Simulation summary

formula & symmetry & method & remark & formation energy [eV per atom] & measured \\
\hline
Mg2CdO3 & Immm & r2SCAN & - & -2.36 & - \\
Cu3Se2 & R32 & PBEsol & - & -0.10 & Cu3Se2 (P-421m): formation enthalpy -98.9 kJ/mol (powder, 298.15 K, calorimetry) \\
InAl3N2As2 & P3m1 & vdW-DF2 & - & -0.40 & - \\
CsNa2SbSeS3 & Cm & PET-OMAD-S+D3(BJ) (machine-learned potential) & - & -0.89 & - \\
In2Al2GaN4As & Imm2 & PBEsol & - & -0.46 & - \\
MoWO5 & I4mm & LDA & - & -2.19 & - \\
ordered CdS0.2Te0.8 & R3m & HSE06 & doubtful: it includes the strain energy of another functional's geometry & -0.61 & - \\
BaRu2S4O2 & C2 & HSE06 & doubtful: it includes the strain energy of another functional's geometry & -0.83 & - \\
ordered AgIn0.5Ga0.5 & P4/mmm & r2SCAN+rVV10 & - & 0.05 & - \\
HfAlC2 & P4/mmm & PBEsol & - & -0.09 & - \\
NiSi2 & Cmce & TM & - & -0.44 & NiSi2 (Fm-3m): formation enthalpy -0.3014 eV/atom (298 K) \\
CuAl2Si & P63/mmc & rMS-RPBEl & - & 0.18 & - \\
Co2Cu2Al & I4/mmm & PET-OMat-S (machine-learned potential) & - & -0.07 & - \\
Na2ScInI4Br2 & P-1 & SevenNet-l3i5 (machine-learned potential) & - & -1.31 & - \\
Fe3PtB2 & Fmm2 & r2SCAN & - & -0.18 & - \\
BaSrCdB2O6 & Cm & MACE-MPA-0 (machine-learned potential) & - & -2.60 & - \\
Li2CuAs & P63/mmc & PET-OMat-S (machine-learned potential) & - & -0.52 & - \\
ScPtZn & Cmcm & HSE06 & - & -1.07 & - \\
CdSiGeO5 & C2/c & r2SCAN & - & -2.07 & - \\
Hf4PtCo & P4/mmm & rMS-RPBEl & - & -0.53 & - \\
MoCoAl5 & P4/mmm & PET-OMat-S (machine-learned potential) & - & -0.27 & - \\
Ca3Ta2O8 & R-3m & MACE-MPA-0 (machine-learned potential) & - & -3.12 & - \\
Mg2CdHgZnS5 & Cm & optB88-vdW & doubtful: it includes the strain energy of another functional's geometry & -1.03 & - \\
Y3TiRu4 & P4/mmm & TM & - & -0.30 & - \\